Calculated properties

PET-MAD-S 1.6+D3(BJ) (machine-learned potential) run on Cd₂Hg₂SeTe₃ (space group Cm) finished: formation enthalpy = -0.39 eV/atom
HSE run on In₄SSeTe₂, 2D sheet (remark: doubtful: differences from other cells or methods may come from unequal k-meshes, smearings or other settings) finished: E_vac − E_CBM = 3.73 eV
rev-vdW-DF2 run on h-BN (space group P6₃/mmc), initial space group P63/mmc finished: calculated VBM–CBM gap = 3.48 eV; vs experiment: band gap 6.1 eV (h-BN)
GGA-PBE run on BC₂V (space group P6₃mc) finished: V/N = 9.0 Å3/atom
GGA-PBEsol run on ClPW, 2D sheet (remark: doubtful) finished: IP = 6.40 eV
PBE+U run on Eu4Sm5Ga4 (space group I4/m) finished: formation enthalpy = -0.34 eV/atom
rev-vdW-DF2 run on AuGaO₂ (space group P4mm) (remark: doubtful) finished: electronic density of states near the Fermi level (within about 0.2 eV) = 0.333 states/eV per atom
Tersoff (force field) run on O₂Si (space group P6₂22), (101̄0)-plane biaxial strain: +1.2% finished: E(ε) − E(0) = 1.938 meV/atom, half-trace of the in-plane stress tensor (compression negative) = 1.813 GPa
GGA-PBE run on AlInP₂ (space group P3m1), +1% biaxial (0001) strain at constant perpendicular cell length (remark: without LO-TO splitting) finished: highest Γ-point phonon frequency = 415 cm⁻¹
GGA-PBE run on AlO₄P (space group P6₃mc) finished: calculated direct band gap = 5.334 eV
rigid-ion Morse (force field) run on O₂Zr (space group P4₂/nmc) (remark: doubtful: this method may have relaxed the cell to another structure than the given one) finished: V/N = 11.0 Å3/atom; vs experiment: volume 11.13 Å³/atom (diffraction)
AM05 run on K₂O₂Sn (space group Immm) finished: formation enthalpy = -1.13 eV/atom
r2SCAN+rVV10 run on Mg₃SSeTe (space group P3m1) finished: harmonic mean of the directional hole effective masses = 0.498 m_e
GGA-PBE run on ScSnSe2I (space group I-4m2) (remark: without LO-TO splitting) finished: highest Γ-point phonon frequency = 238 cm⁻¹
GGA-PBE run on CuFe₅O₈ (space group R3̄m) (remark: not the ground state; doubtful) finished: net magnetization = 1.48 μ_B/atom; vs experiment: Cu0.5Fe2.5O4 (alloy, spinel, Fd-3m): saturation moment per atom 0.723 μB (polycrystal, quenched from 1150 °C)
GGA-PBE run on orthorhombic KNbO₃, [001]–[010] shear strain: +1.5% (remark: without LO-TO splitting) finished: highest Γ-point phonon frequency = 610 cm⁻¹; vs experiment: unstrained KNbO3 (orthorhombic perovskite, Amm2): highest zone-centre phonon 600 cm⁻¹ (ceramic, 300 K, Raman)
GGA-PBEsol run on CoHSe₂ (space group Cmcm) finished: electronic density of states near the Fermi level (within about 0.2 eV) = 0.379 states/eV per atom
PET-OMAD-S (machine-learned potential) run on rock-salt SSn (space group Fm3̄m) (remark: without LO-TO splitting) finished: highest Γ-point phonon frequency = 45 cm⁻¹
r²SCAN run on O₃Sn₂ (space group P2₁/c) finished: harmonic mean of the directional hole effective masses = 1.440 m_e
MACE-MPA-0 (machine-learned potential) run on BiCl₁₂K₄P (space group R3̄m) finished: V/N = 31.3 Å3/atom
GGA-PBEsol run on O₈Ti₃Zr (space group Pmm2) (remark: doubtful) finished: conduction-band effective mass = 1.37 m_e
GGA-PBE run on cubic KCdF3 (space group Pm-3m) (remark: without LO-TO splitting) finished: highest Γ-point phonon frequency = 405 cm⁻¹
GGA-PBE run on Mo₂NiSi₄Ti (space group Pm) finished: lattice parameter a = 4.769 Å, b-axis length = 4.316 Å, unit cell dimension c = 5.428 Å, ρ = 6.178 g/cm³, mean nearest-neighbor separation = 2.428 Å, lattice parameter β (conventional cell) = 98.80 degrees
GGA-PBE run on LiLaBi2 (space group P4/nmm) (remark: doubtful) finished: electronic density of states near the Fermi level (within about 0.2 eV) = 0.330 states/eV per atom